formula & symmetry & case & functional & remark & maximum zone-center phonon frequency (no LO-TO splitting) [cm-1] & experiment \\
\hline
tetragonal TiAl$_{3}$ & I4/mmm, #139 & on the lattice of VAl3 & r2SCAN & without LO-TO splitting & 397 & - \\
orthorhombic BN & Fmm2, #42 & -2% uniaxial strain along [010] & r²SCAN+rVV10 & without LO-TO splitting & 1364 & unstrained BN (hexagonal, AA' stacking, P63/mmc): highest zone-centre phonon 1366 cm⁻¹ (Raman spectroscopy) \\
La2PtPdBi2 & R3m & - & PBE & without LO-TO splitting & 138 & - \\
wurtzite AlN & P63mc & - & PBE & without LO-TO splitting & 708 & AlN (F-43m): highest zone-centre phonon 646 cm⁻¹ (film, infrared spectroscopic ellipsometry) \\
orthorhombic Ti$_{2}$HfMoSi$_{4}$ & Pmm2, #25 & - & PET-OMat-S (machine-learned potential) & without LO-TO splitting & 387 & - \\
trigonal Ti$_{4}$Cr$_{2}$CN & P$\bar{3}$m1, #164 & - & PET-OMat-S (machine-learned potential) & without LO-TO splitting & 596 & - \\
tetragonal ordered CsPbCl$_{1.5}$Br$_{1.5}$ & P$\bar{4}$m2, #115 & - & PET-MAD-S 1.6 (machine-learned potential) & without LO-TO splitting & 217 & - \\
cubic SrF$_{2}$ & Fm$\bar{3}$m, #225 & - & PBE & without LO-TO splitting & 271 & highest zone-centre phonon 383 cm⁻¹ (fluorite, 300 K) \\
2H-WSe$_{2}$ & P6$_{3}$/mmc, #194 & - & optB88-vdW & without LO-TO splitting & 296 & highest zone-centre phonon 310 cm⁻¹ (resonant Raman scattering) \\
CoPd & P-6m2 & +1.5% uniaxial strain along [0001], other dimensions held & PBEsol & without LO-TO splitting & 247 & - \\
WMo & Cmme & +2% biaxial strain in the (010) plane & PBE & without LO-TO splitting & 232 & - \\
trigonal ordered Sn$_{0.75}$Ge$_{0.25}$SSe & P$\bar{3}$m1, #164 & - & PET-OMAD-S+D3(BJ) (machine-learned potential) & without LO-TO splitting & 343 & - \\
tetragonal Sc$_{2}$PBr & P4/mmm, #123 & - & PET-MAD-S 1.6 (machine-learned potential) & without LO-TO splitting & 198 & - \\
chalcopyrite LiGaSe$_{2}$ & - & - & PBE & without LO-TO splitting & 336 & - \\
tetragonal ScCu$_{2}$ & I4/mmm, #139 & at 15 GPa & PBEsol & without LO-TO splitting & 312 & - \\
C11b NbSi$_{2}$ & - & - & PET-OMat-S (machine-learned potential) & without LO-TO splitting & 326 & - \\